First-principles data

- GdPt4In [F-43m]: WC electronic density of states near the Fermi level (within about 0.2 eV) 0.567 states/eV per atom, spin polarization P close to the Fermi level -1.42 %, maximum local spin moment 6.904 Bohr magnetons
- cubic perovskite SrTaO3 [Pm-3m]: r²SCAN electronic density of states near the Fermi level (within about 0.2 eV) 0.229 states/eV per atom
- lonsdaleite elemental silicon, +3% biaxial strain in the (0001) plane: EDIP (force field) (remark: without LO-TO splitting) highest Γ-point phonon frequency 625 cm⁻¹ [measured: unstrained Si (4-layer polytype, P63/mmc): highest zone-centre phonon = 516 cm⁻¹ (powder, Raman at room temperature)]
- Ba2CaWO6 [I4/m], -1.2% biaxial strain in the (110) plane: PBEsol strain energy 3.910 meV atom⁻¹, average in-plane stress (tensile positive) -3.389 GPa
- CuCo [P-6m2, No. 187]: MACE-MPA-0 (machine-learned potential) average volume per atom 11.4 A^3/atom
- magnesium chromate(VI) (MgCrO4) [Cmcm, No. 63], +2% uniaxial strain along [001]: optB88-vdW (remark: doubtful) orientationally averaged effective hole mass (harmonic average) 2.054 m₀
- Co3Mn2La [P6/mmm, No. 191]: PBEsol electronic density of states near the Fermi level (within about 0.2 eV) 1.132 states/eV per atom, spin polarization P close to the Fermi level 13.03 %, maximum local spin moment 2.573 Bohr magnetons
- 10H-carborundum [P3m1, No. 156], +1% uniaxial strain along [0001]: GFN1-xTB (tight binding) orientationally averaged effective hole mass (harmonic average) 1.015 m₀, strain energy 1.477 meV atom⁻¹, uniaxial stress (tension positive) 4.175 GPa [measured: unstrained SiC (phase not stated): hole mass = 1 m_e (mean value)]
- ordered Ga0.125Al0.875N [P3m1, No. 156], -2.25% biaxial strain in the (0001) plane, other dimensions held: PBE orientationally averaged effective hole mass (harmonic average) 0.756 m₀, strain energy 17.94 meV atom⁻¹, average in-plane stress (tensile positive) -12.25 GPa
- NbPbO3 [Pm-3m, No. 221]: PBEsol formation enthalpy -2.05 eV atom⁻¹
- IrPtNi2Si4 [Pm], +2% biaxial strain in the (100) plane: PBE average volume per atom 14.0 A^3/atom
- Ni2Fe [I4/mmm, No. 139]: PBEsol electronic density of states near the Fermi level (within about 0.2 eV) 0.836 states/eV per atom, avg. Fermi velocity v_F 3.599 10⁵ m/s, spin polarization P close to the Fermi level -49.38 %, maximum local spin moment 2.533 Bohr magnetons